Computed values

Al₅InAs₆ (P3̄1m), -2% uniaxial strain parallel to [11̄00]
functional: HSE
calculated Eg: 0.00 eV

MgZn5GeO8 (Immm)
functional: r²SCAN+D3(BJ)-ATM
average electronic part of the relative permittivity: 3.977
long-wavelength index of refraction (isotropic average): 1.994

IrAl (P3m1)
functional: PET-OMat-S (machine-learned potential)
ΔEf: -0.41 eV per atom
measured: IrAl (Pm-3m): formation enthalpy -185.5 kJ/mol, or -0.9613 eV/atom (powder, direct synthesis calorimetry)

CdPb₂Sn₂Te₅ (Imm2)
functional: r²SCAN
mass per unit volume: 7.163 g/cm^3
mean nearest-neighbour (NN) spacing: 3.133 Å
lattice constant a: 4.507 Å
lattice constant b: 6.418 Å
lattice constant c: 22.48 Å
mean bond length between the Cd site and its 6 nearest neighbours: 3.113 Å

NbVW (I4mm)
functional: SCAN+rVV10
density of states within about 0.2 eV of the Fermi energy: 1.013 states/eV per atom
average Fermi velocity: 4.466 10⁵ m/s

LaGa (P2₁/m)
functional: HSE
volume: 28.4 Å^3/atom

PbZn₄Se₃Te₂ (R3m)
functional: r²SCAN
ΔEf: -0.61 eV per atom

ReNiB2 (Amm2)
functional: r²SCAN
volume: 9.0 Å^3/atom

CdSc₂In (C2/m)
functional: GAM
volume: 23.0 Å^3/atom

ZrTi₂Ru₃ (P4/mmm)
functional: HSE
density of states within about 0.2 eV of the Fermi energy: 0.192 states/eV per atom

Ag2Ga2Te3S (C2)
functional: r²SCAN
harmonic mean of the directional hole effective masses: 0.226 mₑ
E_mix (ref. AgGaS₂ and AgGaTe₂, both I4̄2d): 21.62 meV per atom

B₄PAsSb₂ (I4̄2m)
functional: GGA-PBEsol
conduction-band effective mass: 0.30 mₑ

Rb₂TiBr₄Cl₂ (I4/mmm)
functional: PET-OMat-S (machine-learned potential)
volume: 33.5 Å^3/atom

LuHOSe (P2₁/m)
functional: MACE-MPA-0+D3(BJ) (machine-learned potential)
bulk modulus: 65 GPa

K₃Ta₂AsO₉ (P3̄m1)
functional: MACE-MPA-0 (machine-learned potential)
volume: 12.2 Å^3/atom

SnB2TiSe6 (R-3)
functional: r²SCAN
conduction-band effective mass: 0.39 mₑ

FeZn3Te4 (P-42m)
functional: HISS
maximum atom-resolved spin moment: 3.684 Bohr magnetons

NaLiTa₂S₄ (P3̄m1)
functional: PET-OMAD-S (machine-learned potential)
volume: 16.3 Å^3/atom

ScTiV₂P₂ (I4mm)
functional: r²SCAN
lowest zone-centre optic mode frequency (negative when imaginary): 190.9 cm-1

La3TlC (Pm-3m)
functional: PET-OMAD-S (machine-learned potential)
lowest zone-centre optic mode frequency (negative when imaginary): -161.3 cm-1

Al₂NP (Pmc2₁), (010) in-plane biaxial strain of -1%
functional: DFT-LDA
calculated direct band gap: 0.603 eV

MgHgZnSSe₂ (Cc)
functional: HSE
volume: 24.9 Å^3/atom

Ba₄PI₂Br₃ (Cm)
functional: GGA-PBEsol
remark: doubtful
harmonic mean of the directional hole effective masses: 2.580 mₑ

Au₅Pd (R32)
functional: r²SCAN
remark: without LO-TO splitting
top zone-centre optical mode: 148 cm-1